DFT results

## zinc-blende InAs, neutral F interstitial (F_i), 32 atoms/cell
DFT (PBE) results
remark: doubtful
total spin moment per cell: 0.273 μ_B
largest on-site spin moment: 0.011 μ_B

## chalcopyrite LiGaTe2
DFT (PBEsol) results
atomic volume: 29.4 A^3/atom

## TiPtSi2 (space group Pmn21, orthorhombic), (010) surface, 11.3 Å thick
DFT (PBE) results
computed E_gap: 0.00 eV

## HfPtBi (space group I4mm, tetragonal), neutral Hf self-interstitial (Hf_i), 27 atoms/cell
DFT (r2SCAN) results
average DOS within approximately ±0.4 eV of the Fermi level: 0.582 states/eV per atom

## ordered HfSi0.5Ge0.5O4 (space group Fmm2, orthorhombic)
DFT (PBEsol) results
mean separation ⟨d⟩ between germanium and its 4 closest neighbors: 1.740 angstrom

## Pt4SiGe3 (space group Pm)
PET-OMat-S (machine-learned potential) results
compression modulus: 149 GPa

## Ni2HgPb (space group P-6m2, hexagonal)
DFT (PBEsol) results
remark: doubtful: it includes the strain energy of another functional's geometry
ΔEf: 0.03 eV per atom

## ordered Ga0.5Al0.5Sb0.5As0.5 (space group R3m, rhombohedral)
DFT (PBE) results
highest zone-center phonon frequency of the computed cell: 324.8 cm-1

## SbVO4 (space group P4/nbm, tetragonal)
hybrid DFT (HSE06) results
computed E_gap: 0.72 eV

## LiHg3 (space group P63/mmc, hexagonal), (0001) surface, 4.7 Å thick
DFT (LDA) results
surface formation energy: 0.62 J/m2

## WPt (space group Pmma, orthorhombic), (001) surface, 15.0 Å thick
DFT (PBE) results
⟨dNN⟩: 2.737 angstrom
distance between the top and bottom atomic planes of the slab: 13.02 angstrom
minimum interatomic distance: 2.708 angstrom

## FeSe, As substituting for Se in a sheet, 5.56% As
DFT (LDA) results
remark: doubtful
workfunction: 4.38 eV

## InGaTe2, sheet
DFT (PBEsol) results
remark: doubtful
electron affinity: 3.91 eV

## w-InN, (10-10) surface, 15.3 Å thick
DFT (LDA) results
electron affinity: 5.10 eV
experiment: InN (P63mc): electron affinity = 5.8 eV (approximate)

## Ga3SbAs2 (space group P3m1, trigonal), neutral missing Sb atom (VSb), 24 atoms/cell
hybrid DFT (HSE06) results
remark: doubtful
total spin moment per cell: 0.013 μ_B
largest on-site spin moment: 0.000 μ_B

## ordered Ga0.5Al0.5P (space group P-4m2, tetragonal)
GFN1-xTB (tight binding) results
G_Hill: 37.46 GPa
aggregate Young's modulus Y (VRH): 95.21 GPa
c11: 126.4 GPa
c12: 29.98 GPa
c13: 51.74 GPa
c33: 103.3 GPa

## beta-TeO3, N substitutional on O (NO), 1 out of 24
HSE06@PBE results
computed largest spacing between adjacent energy levels near the Fermi level: 1.780 eV
computed gap between the highest occupied and lowest unoccupied levels: 1.780 eV
total spin moment per cell: 1 μ_B
largest on-site spin moment: 0.326 μ_B
experiment: undoped TeO3 (VF3-type rhombohedral (phase I, beta-TeO3), R-3c): band gap = 3.25 eV (powder)

## ordered Mg0.5Hg0.5Br2, two-dimensional crystal
HSE06@PBE results
ionization potential: 7.78 eV

## CdInAlO4 (space group Imma, orthorhombic), Sb substitutional on Cd (SbCd), 1 out of 4
DFT (r2SCAN) results
remark: doubtful: it includes the strain energy of another functional's geometry
energy of substitution: 2.23 eV

## Ta2GeTe (space group Imm2), (010) surface, 7.2 Å film
DFT (LDA) results
computed E_gap: 0.00 eV

## ordered Ge1.5Si1.5N4 (space group C2, monoclinic), Al substitutional on Si (AlSi) (site 2 of 2), 1 out of 6
WC results
total spin moment per cell: 0.999 μ_B
largest on-site spin moment: 0.093 μ_B

## Cd3Hg3Se2Te4 (space group P1, triclinic), Ag substitutional on Hg (AgHg) (site 1 of 3), 1 out of 6
DFT (r2SCAN) results
unit-cell parameter a: 4.511 angstrom
cell parameter along the b axis: 7.830 angstrom
c-axis length: 12.02 angstrom
doped-site bond distance d_avg, averaged over the 4 nearest neighbours: 2.741 angstrom
ΔV_atom/V_atom: -1.236 %

## Hf3ZrO8 (space group Amm2), neutral O vacancy (site 3 of 6), 24-atom cell
HSE06@PBE results
computed largest spacing between adjacent energy levels near the Fermi level: 3.488 eV
computed gap between the highest occupied and lowest unoccupied levels: 2.216 eV

## InGaO3 (space group R3c)
DFT (PBEsol) results
G_Hill: 75.47 GPa
aggregate Young's modulus Y (VRH): 198.1 GPa
c11: 325.0 GPa
c12: 158.7 GPa
c13: 104.3 GPa
c33: 236.6 GPa